| compound | space group | case | method | remark | result | experiment |
|---|---|---|---|---|---|---|
| orthorhombic GaAl2P3 | Imm2 | on the lattice of GaAl2As3 | DFT (PBE) | without LO-TO splitting | highest optical phonon frequency at Γ 367 cm^-1 | - |
| rhombohedral LiCd5O3F5 | R3m | +1% biaxial strain in the (0001) plane | DFT (PBEsol) | - | volume per atom 15.0 Å^3/atom | - |
| trigonal SiC | P3m1 | - | non-SCC DFTB (tight binding) | - | Hill-averaged shear modulus GH 186.4 GPa; Young's modulus (Voigt–Reuss–Hill average) 425.3 GPa; relative total energy (P63mc phase taken as zero) 1.12 meV/atom | SiC (hexagonal, P63mc): Young's modulus = 400 GPa (single crystal, whisker); SiC (phase not stated): shear modulus = 168 GPa (298 K) |
| GeSi7 | R3 | -1.5% biaxial strain in the (0001) plane | Tersoff (force field) | - | strain-induced change in total energy 4.242 meV/atom; direction-averaged in-plane stress σip (positive for tension) -2.450 GPa | - |
| O3-KCrS2 | - | spins ferromagnetic | DFT (PBE) | - | maximum site-projected spin moment 2.952 μB | KCrS2 (R-3m): ordered moment = 3.04 μB (powder, for Cr, neutron diffraction) |
| monoclinic SnHfSiO6 | P2 | +3% uniaxial strain along [010], other dimensions held | DFT-LDA | - | average nearest-neighbor distance 1.759 Å; smallest first-neighbour distance of oxygen 1.626 Å; maximum distance from O to its first-shell neighbors 1.930 Å | - |
| monoclinic ZrTi5N6 | C2/m | -3% biaxial strain in the (001) plane | DFT (PBE) | - | maximum distance from N to its first-shell neighbors 2.245 Å; strain perpendicular to the (001) plane 1.956 % | - |
| NbZrS2Te2 | - | 2D slab | r2SCAN meta-GGA | - | average DOS within approximately ±0.2 eV of the Fermi level 0.562 states/eV per atom | - |
| monoclinic ordered Sc0.25Al0.75N | Cm | +2% biaxial strain in the (100) plane | r2SCAN meta-GGA | - | maximum distance from N to its first-shell neighbors 2.146 Å; strain perpendicular to the (100) plane -2.095 % | - |
| monoclinic AlB3N2P2 | Cm | - | DFT (PBEsol) | - | heat of formation -0.51 eV/atom | - |
| hexagonal MgMn2NiB2 | P6422 | - | DFT (PBE) | - | cell length a 4.996 Å; c-axis lattice parameter 8.986 Å | - |
| RuPd4AlI2 | - | 2D slab, +3% biaxial strain in its plane | DFT (PBEsol) | - | average DOS within approximately ±0.2 eV of the Fermi level 0.975 states/eV per atom; strain-induced change in total energy 13.06 meV/atom; mean in-plane 2D stress (positive = tensile) 2.996 N/m | - |